Calculations on a sheet of Ga4TeSeS2 with MS1 (remark: doubtful) yield an ionization potential of 5.43 eV. With PBEsol, we obtain for tetragonal InPt2Sc2 (101) (P4/mbm) (film thickness 12.1 Å) (remark: doubtful) a density of electronic states g(E) within roughly 0.2 eV on either side of the Fermi level of 0.694 states/eV per atom. Calculations on a neutral P antisite on the Au site (P_Au) in trigonal Zn2Au2Ba3P4 (P-3m1) (33-atom cell, chemical potentials of the pure elements) with PBEsol yield an E_form of 0.98 eV. Calculations on a neutral Y vacancy in Y2MnPt3Ga4 (P-4m2) (30-atom cell) with PBEsol yield a density of electronic states g(E) within roughly 0.4 eV on either side of the Fermi level of 0.580 states/eV per atom, a spin polarization near the Fermi level of -14.70 %, a total magnetic moment per cell of 8.425 μB and a largest local spin magnetic moment μ_spin of 3.041 μB. With PBEsol+D3(BJ), we obtain for orthorhombic SnBa2Ge (010) (Amm2) (film thickness 10.3 Å) (remark: doubtful: it includes the strain energy of another functional's geometry) a surface energy of 0.95 J m⁻². With r²SCAN+D3(BJ), we obtain for orthorhombic Ir6TiMg5 (001) (Immm) (film thickness 19.5 Å) a computed band gap E_g of 0.00 eV. With r²SCAN+SOC, we obtain for tetragonal Ga5RhLa (P4/mmm) a density of electronic states g(E) within roughly 0.4 eV on either side of the Fermi level of 0.323 states/eV per atom. Calculations on the neutral H interstitial (H_i) in tetragonal Sn4Ir4Sr3 (I-42m) (33-atom cell, chemical potentials of the pure elements) with vdW-DF-C09 (remark: doubtful: it includes the strain energy of another functional's geometry) yield an E_form of -0.24 eV. Calculations on a Ca-for-Zn substitution (Ca_Zn) (site 2 of 2) in monoclinic Ta2Zn3O8 (C2/c) (substitution level 1/6) with HSE06 yield a computed largest energy gap near the Fermi level of 5.267 eV and a computed gap between the highest occupied and lowest unoccupied levels of 5.267 eV. In experiments on undoped Ta2Zn3O8 (C2/c), the band gap is 4.5 eV (powder, UV-Vis diffuse reflectance). Calculations on MnFe2Ni4Ga (Amm2) with r2SCAN yield a formation energy of -0.16 eV/atom. With PBEsol, we obtain for cubic Pd3Eu (111) (Pm-3m) (film thickness 9.5 Å) a total magnetic moment per atom of 1.62 μB/atom. With PBEsol, we obtain for monoclinic VZr2N2 (001) (C2/m) (film thickness 11.0 Å) a total magnetic moment per atom of 0.18 μB/atom. Calculations on tetragonal Al5Rh4Ru (P4/mmm) with PET-MAD-S 1.6 (machine-learned potential) yield a Voigt–Reuss–Hill shear modulus of 115.6 GPa, a Young's modulus (Voigt–Reuss–Hill average) of 285.8 GPa, an elastic stiffness coefficient c11 of 327.4 GPa, an elastic stiffness coefficient c12 of 111.3 GPa, an elastic stiffness coefficient c13 of 102.0 GPa and an elastic stiffness coefficient c33 of 339.7 GPa. Calculations on a Lu-for-Mo substitution (Lu_Mo) in wolframite-type nickel molybdate (substitution level 1/8) with r²SCAN+rVV10 (remark: not the ground state) yield an energy of substitution of 0.57 eV. With HISS, we obtain for hexagonal Cu2NiCo (11-20) (P-6m2) (film thickness 4.9 Å) a WF of 4.28 eV. Calculations on orthorhombic Bi3Mg3Ga2 (Fmmm) with LDA (remark: doubtful: it includes the strain energy of another functional's geometry) yield an enthalpy of mixing ΔH_mix from the Pm-3m end members GaBi3 and GaMg3 of -77.27 meV atom⁻¹. With PBEsol+DMFT, we obtain for hexagonal NiCo (P-6m2) a largest lasting magnetic moment of any d shell in the paramagnetic regime of 0.918 μB and a largest instantaneous d-shell moment m_inst of 1.648 μB. With BLYP, we obtain for a (100) film of Y2AuSi2 (about 10 Å thick (on the ordered crystal's own axes), with La for the outermost Y) a density of electronic states g(E) within roughly 0.2 eV on either side of the Fermi level of 0.597 states/eV per atom. Calculations on the (10-10) surface of GdAuSn (P63mc) (4.0 Å film) with HISS yield a WF of 4.48 eV. With r2SCAN, we obtain for a Ti-for-Hf substitution (Ti_Hf) (site 1 of 2) in monoclinic NbHf4C5 (C2/m) (substitution level 1/12) a lattice parameter a of 5.617 Å, a lattice parameter b of 3.243 Å, a lattice parameter c of 13.39 Å, a doped-site bond distance d_avg, averaged over the 6 nearest neighbours of 2.264 Å and a relative change in volume per atom of -1.166 %. Calculations on a Cd-for-Pt substitution (Cd_Pt) in CaF2-type platinum dialuminide (substitution level 1/16) with HSE06 (remark: doubtful) yield an energy of substitution of 3.33 eV. With r2SCAN, we obtain for orthorhombic CuRb2Cl2Br2 (001) (Cmce) (film thickness 7.1 Å) a total magnetic moment per atom of 0.14 μB/atom. Calculations on Pb substituting for Hf in Hf6Zr2N (Fm-3m) (1 in 24) with vdW-DF3-opt1 yield a density of electronic states g(E) within roughly 0.4 eV on either side of the Fermi level of 1.087 states/eV per atom. Calculations on rhombohedral Sn4Cu2Au (R-3m) with PBEsol yield a formation energy of -0.09 eV/atom. With r²SCAN+SOC, we obtain for tetragonal SnPd2BaSb (100) (P4/nmm) (film thickness 7.0 Å) a WF of 3.53 eV. Calculations on Ni3Ag6InSb (Cm) with BEEF-vdW (remark: doubtful: it includes the strain energy of another functional's geometry) yield an enthalpy of mixing ΔH_mix from the C2/m end members Ni3Ag6In2 and Ni3Ag6Sb2 of -0.355 meV atom⁻¹. Calculations on orthorhombic AlMnSi (Pnma) with PET-OMat-S (machine-learned potential) yield a Voigt–Reuss–Hill shear modulus of 131.9 GPa, a Young's modulus (Voigt–Reuss–Hill average) of 319.2 GPa, a ν_H of 0.210, a longitudinal wave velocity of the polycrystalline aggregate of 8.464 km s⁻¹, a shear sound speed (polycrystalline) of 5.129 km s⁻¹ and an elastic Debye temperature θ_D of 734.2 K. With HSE06, we obtain for a Mg-for-Li substitution (Mg_Li) in cubic IrTiLiSi (F-43m) (substitution level 1/16) (remark: doubtful: it includes the strain energy of another functional's geometry) an energy of substitution of 2.33 eV. With r2SCAN, we obtain for Lu substituting for Sc in ScHCl (R-3m) (1 in 8) a density of electronic states g(E) within roughly 0.4 eV on either side of the Fermi level of 0.240 states/eV per atom. With r2SCAN, we obtain for a neutral In vacancy in Ni4AuIn (F-43m) (24-atom cell, from the pure elements) (remark: not the ground state; doubtful) an E_form of 2.24 eV. Calculations on orthorhombic ZnPb3STe3 (Amm2) with PBEsol yield a bulk modulus B of 36 GPa. Calculations on a (110) thin film of K4RbF5 (t_film ≈ 11 Å, surface ∥ parent {321}_cubic) with HSE06 yield an ionization potential of 6.74 eV.